First-principles data

## ZrPtS4 (space group P2/m), under biaxial strain of +1.5% in the (100) plane
DFT-r2SCAN results
hole mass (harmonic mean over directions): 0.693 m_e

## GePbCSn (space group P-4m2), under biaxial strain of -1.6% in the (001) plane
DFT (LDA) results
remark: doubtful
density of states within about 0.2 eV of the Fermi level: 0.211 states/eV per atom

## B2 MgAg (space group Pm-3m)
SevenNet-l3i5 (machine-learned potential) results
bulk modulus: 63 GPa
experiment: bulk modulus = 67.6 GPa (beta', single crystal, 150 K, from single-crystal elastic constants)

## Ti3Hf2C2N3 (space group I4/mmm), under biaxial strain of +2.4% in the (001) plane
DFT-PBE results
density of states within about 0.2 eV of the Fermi level: 0.375 states/eV per atom
energy relative to the unstrained cell: 19.89 meV/atom
mean in-plane stress, positive in tension: 11.83 GPa

## ordered Sc0.75In0.25N (space group R-3m), uniaxial strain ∥ [0001]: -4.5%, transverse dimensions constant
DFT-PBEsol results
computed smallest direct gap: 1.683 eV

## ordered Sn0.75Ge0.25O2 (space group Pmmm), under biaxial strain of -0.5% in the (001) plane
DFT-PBEsol results
mean electron effective mass: 0.18 m_e

## Ba3HfZr2O9 (space group Cmmm), +3.6% shear deformation between [100] and [001]
SevenNet-0 (machine-learned potential) results
energy relative to the unstrained cell: 5.160 meV/atom
shear stress: 3.022 GPa

## ZrV2W3 (space group Cmmm), constrained to the TaV2W3 lattice
DFT (LDA) results
computed band gap: 0.00 eV

## HfSi4C3Ge2 (space group I-4m2), -2% uniaxial strain along [001]
DFT-PBEsol results
mean transverse strain: 0.777 %

## VGeSi (space group I4mm)
PET-OMat-S (machine-learned potential) results
shear modulus (Hill average): 102.7 GPa
Young's modulus (Hill average): 250.9 GPa
elastic constant C11: 222.6 GPa
elastic constant C12: 151.8 GPa
elastic constant C13: 85.16 GPa
elastic constant C33: 265.6 GPa

## In2PAs (space group P-4m2)
revTPSS results
volume: 27.2 Å³/atom

## HfVCSi (space group R3m)
DFT-PBEsol results
volume: 13.4 Å³/atom

## ordered Mg0.25Zn0.75O (space group P3m1), under biaxial strain of -0.5% in the (0001) plane
DFT-r2SCAN results
strain normal to the (0001) plane: 0.511 %

## cubic monostrontium ruthenate
r2SCAN+rVV10 results
density of states within about 0.2 eV of the Fermi level: 0.240 states/eV per atom
spin polarisation near the Fermi level: -58.45 %
largest spin moment on one atom: 1.636 μB
experiment: SrRuO3 (Pnma): ordered moment = 1.4 μB (for Ru, neutron powder diffraction)

## Mn5Ga3Al2 (space group C2/m), spins ferromagnetic
DFT (LDA) results
remark: doubtful: it includes the strain energy of another functional's geometry
formation energy: -0.16 eV/atom

## BeZnO2 (space group P3m1)
DFT-PBE results
volume: 9.6 Å³/atom

## Cr3Ru3P2 (space group Pm)
DFT-PBEsol results
density of states within about 0.2 eV of the Fermi level: 0.842 states/eV per atom

## GeSe (germanium(II) selenide), two-dimensional (2D) nanosheet, constrained to the SnSe lattice
MACE-MPA-0 (machine-learned potential) results
remark: without LO-TO splitting
highest zone-center phonon frequency: 236 cm-1

## Ca2Sb (space group I4/mmm)
DFT-PBE results
formation energy: -0.89 eV/atom

## AlPO4 (space group I-4)
SCAN results
computed smallest direct gap: 6.400 eV

## HfZrSn2O8 (space group P2)
MACE-MPA-0 (machine-learned potential) results
formation energy: -2.68 eV/atom

## TaNb3As2N2 (space group Pmm2)
DFT-PBEsol results
formation energy: -0.71 eV/atom

## L12 Fe3Pt, under biaxial strain of -1% in the (001) plane
CHGNet 0.3.0 (machine-learned potential) results
remark: without LO-TO splitting
highest zone-center phonon frequency: 122 cm-1

## CoIrNi2Si4 (space group Pm)
GFN1-xTB (tight binding) results
remark: doubtful: it relaxed to a cell whose proportions differ from the given one's by over 8%
volume: 13.8 Å³/atom